GGA-PBEsol predicts that Zr4NbO10 (Immm) has a density of electronic states g(E) within roughly 0.4 eV on either side of the Fermi level of 0.317 states/eV per atom.

r²SCAN gives B2 TiPd an E_form of -0.47 eV per atom.

MACE-MPA-0 (machine-learned potential) gives AlB2Sb2P (P3m1) a frequency of the lowest Γ-point optical mode (negative values denote imaginary frequencies) of 11.29 cm⁻¹.

LDA predicts that SnGeS4 (P2/m) (applied [010]–[001] shear of +6.75%) (remark: doubtful: it includes the strain energy of another functional's geometry) has an energy relative to the unstrained structure of 14.46 meV/atom.

r²SCAN gives Rh2Cu (I4/mcm) (biaxially strained by +1.5% in the (100) plane) a magnetization M of 0.78 μB per atom.

PBE+D3(BJ) gives demicheleite-(Br) (bismuth sulfobromide) (+1.5% strain applied along the [010] axis) a theoretical smallest direct gap of 1.948 eV. Experimentally, BiSBr (Pnma) has a smallest direct gap of 1.97 eV (nanostructure, diffuse reflectance).

GGA-PBE gives MnZrO3 (R3c) (biaxially strained by -3% in the (0001) plane) a lattice parameter a of 5.243 angstrom, a c-axis lattice parameter of 15.06 angstrom, a mass density of 5.398 g/cm^3, an average nearest-neighbor distance of 2.049 angstrom, a minimum first-shell distance around Zr of 2.047 angstrom and a longest center-to-vertex distance in the Zr coordination polyhedron of 2.188 angstrom.

LDA predicts that Ni3TlTe3 (P6_3/m) has an average volume per atom of 20.6 A^3/atom.

GGA-PBE predicts that Ni3Cu3Sn2 (Pm) has a lattice parameter a of 5.363 angstrom, a unit cell dimension b of 4.318 angstrom, a c-axis lattice parameter of 5.410 angstrom, a mass density of 9.146 g/cm^3, an average nearest-neighbor distance of 2.579 angstrom and a conventional unit-cell parameter β of 118.9 °.

PBE+D3(BJ) gives Hf3Ta2S6Se4 (P3m1) (+2.4% biaxial strain in the (0001) plane) a density of electronic states g(E) within roughly 0.4 eV on either side of the Fermi level of 0.312 states/eV per atom, an energy relative to the unstrained structure of 11.98 meV/atom and an average in-plane normal stress (+ tensile, − compressive) of 3.731 GPa.

rev-vdW-DF2 gives MnTiO2Br2 (Pmm2) (+2% strain applied along the [100] axis) a lattice parameter a of 3.512 angstrom, a unit cell dimension b of 3.769 angstrom, a c-axis lattice parameter of 8.534 angstrom, a mass density of 4.332 g/cm^3, an average nearest-neighbor distance of 2.179 angstrom and a minimum first-shell distance around Br of 2.513 angstrom.

r²SCAN gives CsCoTe2O8 (C2/m) a theoretical k-mesh bandgap (can be wider than the actual bandgap, values under 0.1 eV given as 0) of 0.86 eV.

rigid-ion Morse (force field) gives scandium aluminate (R32) (-2% strain applied along the [0001] axis) an energy relative to the unstrained structure of 3.682 meV/atom and an axial stress under uniaxial loading (tensile positive) of -5.783 GPa.

GGA-PBEsol predicts that W3Ru (P2/m) (+2.4% shear strain between [010] and [100]) has a density of electronic states g(E) within roughly 0.2 eV on either side of the Fermi level of 0.867 states/eV per atom, an average Fermi velocity of 4.441 10⁵ m/s, an energy relative to the unstrained structure of 3.292 meV/atom and a shear stress component of 2.967 GPa.

GGA-PBE predicts that chalcopyrite silver aluminum telluride (+1.6% equibiaxial strain in (001), other strain components zero) has a directionally averaged hole effective mass (harmonic mean) of 0.238 mₑ, an energy relative to the unstrained structure of 4.401 meV/atom and an average in-plane normal stress (+ tensile, − compressive) of 1.361 GPa.

GGA-PBEsol predicts that cubic barium stannate (Pm-3m) (starting from the Pm-3m structure) has a G_Hill of 96.65 GPa, a polycrystalline Young's modulus (Hill) of 238.6 GPa, an elastic stiffness constant C11 of 283.2 GPa, an elastic stiffness constant C12 of 82.70 GPa and an elastic stiffness constant C44 of 94.33 GPa. When it is measured, the shear modulus is 99.9 GPa (polycrystal, 95% dense, ultrasonic pulse-echo) and the Young's modulus is 244 GPa (powder, ultrasonic pulse-echo).

PBE+D3(BJ) predicts that t-tellurium (biaxially strained by +1% in the (10-10) plane) has a theoretical energy gap of 0.00 eV. Experimentally, unstrained Te (P3121) has a band gap of 0.33 eV (298 K).

r²SCAN predicts that HgZn3Se2Te2 (Pmm2) (+1.5% strain applied along the [100] axis) has an energy relative to the unstrained structure of 1.035 meV/atom and an axial stress under uniaxial loading (tensile positive) of 0.934 GPa.

SevenNet-l3i5 (machine-learned potential) predicts that Ga3As2Sb (Cm) has an E_form of -0.26 eV per atom.

GFN1-xTB (tight binding) predicts that InGa2N3 (I-4m2) (remark: without LO-TO splitting) has a highest phonon wavenumber at q = 0 (without LO–TO splitting) of 472 cm⁻¹.

CHGNet 0.3.0 (machine-learned potential) gives HfNbV2O8 (P2/m) a G_Hill of 58.59 GPa, a polycrystalline Young's modulus (Hill) of 158.9 GPa, a Poisson's ratio νH in the Hill approximation of 0.356, an aggregate compressional wave velocity VP of 6.590 km/s, a transverse acoustic velocity vT in polycrystalline form of 3.117 km/s and an elastic Debye temperature θD of 462.6 K.

GGA-PBEsol predicts that InGa3N4 (P-4m2) has a frequency of the lowest Γ-point optical mode (negative values denote imaginary frequencies) of 106.3 cm⁻¹.

SevenNet-l3i5 (machine-learned potential) gives Sr3HfSn2O9 (P4/mmm) an E_form of -2.58 eV per atom.

GGA-PBEsol predicts that a freestanding sheet of indium monosulfide has a lattice parameter a of 3.832 angstrom, an average nearest-neighbor distance of 2.514 angstrom, a distance between the outermost atomic planes of 5.155 angstrom, a minimum first-shell distance around S of 2.514 angstrom and a longest center-to-vertex distance in the S coordination polyhedron of 2.514 angstrom.

GGA-PBE gives Ta2TiVC4 (P2/m) an average volume per atom of 10.4 A^3/atom.

SevenNet-0 (machine-learned potential) gives RuVO4 (Cmmm) (remark: doubtful: it relaxed to a cell whose proportions differ from the given one's by over 8%) an average volume per atom of 10.6 A^3/atom.

GGA-PBE gives a sheet of Ga2SeS a theoretical smallest direct gap of 2.143 eV.

vdW-DF-cx predicts that MgHgSe2 (P3m1) (-1.5% strain applied along the [1-100] axis) has an average volume per atom of 28.6 A^3/atom.

PET-MAD-S 1.6 (machine-learned potential) gives Zn2SSe (R-3m) an average volume per atom of 17.4 A^3/atom.

LDA predicts that SnGe (P6_3/mmc) has an average volume per atom of 22.9 A^3/atom.

rigid-ion Morse (force field) predicts that κ-alumina (biaxially strained by -2% in the (001) plane) has an average volume per atom of 8.5 A^3/atom. In experiments on unstrained Al2O3 (Pna21), the volume is 9.03 Å³/atom (diffraction).

r²SCAN predicts that zinc telluride (F-43m) (+2.4% equibiaxial strain in (001), other strain components zero) has a theoretical energy gap of 1.50 eV. When unstrained ZnTe (zincblende, F-43m) is measured, the band gap is 2.3 eV.